{"compound": "chalcopyrite AgGaTe2", "method": "DFT (LDA)", "bulk modulus [GPa]": 58, "observed": "bulk modulus = 35.7 GPa (chalcopyrite)"}
{"compound": "MgGaAlSe3Te", "space_group": "#1", "method": "PET-MAD-S 1.6 (machine-learned potential)", "bulk modulus [GPa]": 35}
{"compound": "ZrRhAl5", "space_group": "#123", "method": "SOGGA", "bulk modulus [GPa]": 124}
{"compound": "Co4Ni3", "space_group": "#139", "method": "EAM (force field)", "bulk modulus [GPa]": 179}
{"compound": "B4As3N", "space_group": "P-43m", "method": "GFN1-xTB (tight binding)", "bulk modulus [GPa]": 184}
{"compound": "Zn2SnSe4", "space_group": "#82", "method": "MACE-MPA-0 (machine-learned potential)", "bulk modulus [GPa]": 34}
{"compound": "ZrCrAs", "space_group": "#62", "method": "MACE-MPA-0 (machine-learned potential)", "bulk modulus [GPa]": 136}
{"compound": "In2PAs", "space_group": "P-4m2", "method": "DFT (PBEsol)", "bulk modulus [GPa]": 61}
{"compound": "UHf2O6", "space_group": "#12", "method": "MACE-MPA-0 (machine-learned potential)", "bulk modulus [GPa]": 140}
{"compound": "Ta2Nb2GeP7", "space_group": "#1", "method": "PET-OMat-S (machine-learned potential)", "bulk modulus [GPa]": 133}
{"compound": "Pt4CoRhCu8", "space_group": "#10", "method": "MACE-MPA-0 (machine-learned potential)", "bulk modulus [GPa]": 181}
{"compound": "BaSrNb2O6", "space_group": "#225", "method": "MACE-MPA-0 (machine-learned potential)", "bulk modulus [GPa]": 163}
{"compound": "TiZn7", "space_group": "#225", "method": "SevenNet-0 (machine-learned potential)", "bulk modulus [GPa]": 83}
{"compound": "beta-ZnB4O7", "method": "DFT (PBEsol)", "bulk modulus [GPa]": 230}
{"compound": "Fe13Co2", "space_group": "#12", "method": "PET-OMat-S (machine-learned potential)", "bulk modulus [GPa]": 147}
{"compound": "TiSnTaSe6", "space_group": "P3m1", "method": "r2SCAN+rVV10", "bulk modulus [GPa]": 38}
{"compound": "Fe13CoIr2", "space_group": "#123", "method": "MACE-MPA-0 (machine-learned potential)", "bulk modulus [GPa]": 204}
{"compound": "HfNiSi2", "space_group": "#63", "method": "MACE-MPA-0 (machine-learned potential)", "bulk modulus [GPa]": 146}
{"compound": "PbNbNO2", "space_group": "#123", "method": "CHGNet 0.3.0 (machine-learned potential)", "bulk modulus [GPa]": 173}
{"compound": "GdC2", "space_group": "#12", "method": "PET-OMat-S (machine-learned potential)", "bulk modulus [GPa]": 79}
{"compound": "KNa2AsO4", "space_group": "#121", "method": "DFT (PBEsol)", "bulk modulus [GPa]": 44}
{"compound": "SrCuBi", "space_group": "#187", "method": "hybrid DFT (HSE06)", "bulk modulus [GPa]": 43}
{"compound": "Co13Fe3", "space_group": "#38", "method": "MEAM (force field)", "bulk modulus [GPa]": 201}
{"compound": "TaRhAl5", "space_group": "#123", "system": "on the lattice of ZrRhAl5", "method": "DFT (PBEsol)", "bulk modulus [GPa]": 112}
{"compound": "Mg6SnSiNF", "space_group": "F-43m", "method": "PET-MAD-S 1.6 (machine-learned potential)", "bulk modulus [GPa]": 71}
{"compound": "PdAgSn4", "space_group": "#123", "method": "DFT (LDA)", "bulk modulus [GPa]": 85}
{"compound": "Ru4ZnGa5", "space_group": "#123", "method": "hybrid DFT (HSE06)", "bulk modulus [GPa]": 185}
{"compound": "CuAu-ordered CuInS2", "space_group": "#115", "method": "DFT (PBEsol)", "bulk modulus [GPa]": 76, "observed": "CuInS2 (I-42d): bulk modulus = 75 GPa"}
{"compound": "BaAg2Ga3", "space_group": "P6/mmm", "method": "SevenNet-l3i5 (machine-learned potential)", "bulk modulus [GPa]": 46}
{"compound": "MgV2B6", "space_group": "P6/mmm", "method": "PET-OMat-S (machine-learned potential)", "bulk modulus [GPa]": 214}
{"compound": "La4PdAuSn8", "space_group": "#8", "method": "MACE-MPA-0 (machine-learned potential)", "bulk modulus [GPa]": 64}
{"compound": "Hf2V6SiGe3", "space_group": "#5", "method": "PET-OMat-S (machine-learned potential)", "bulk modulus [GPa]": 154}